Computed values

[r2SCAN+D3(BJ)] Mo3Nb2 [R-3m, #166]: V/N = 16 Å3/atom
[r2SCAN+D3(BJ)-ATM] RbAuF4 [Immm]: V/N = 17 Å3/atom [lab value: RbAuF4 (I4/mcm): volume 18.86 Å³/atom (diffraction)]
[SevenNet-0 (machine-learned potential)] TiZr2HfO8 [Imm2, #44]: V/N = 13 Å3/atom
[r²SCAN] CuNaRb3I5 [Imm2, #44]: V/N = 40 Å3/atom
[GGA-PBEsol] Nb2Ta2ZrHf3Ge4 [C2, #5]: V/N = 18 Å3/atom
[GGA-PBEsol] ordered Cd0.5Zn0.5S [Pmn2_1, #31]: V/N = 22 Å3/atom
[HSE03] Pb3Sn2Se6 [C2, #5]: V/N = 30 Å3/atom
[r2SCAN+D3(BJ)-ATM] Cs2Rb4OTe2 [C2/m]: V/N = 38 Å3/atom
[HISS] oP10-CrB4: V/N = 7 Å3/atom [lab value: CrB4 (Immm): volume 7.48 Å³/atom (293 K, diffraction)]
[PBE0] La3AuS6 [P-1]: V/N = 26 Å3/atom
[SG4] ordered Al0.5Ga0.5Pd [Cmcm, #63]: V/N = 14 Å3/atom
[DFT-LDA] Cd3Zn4S7 [R3m]: V/N = 21 Å3/atom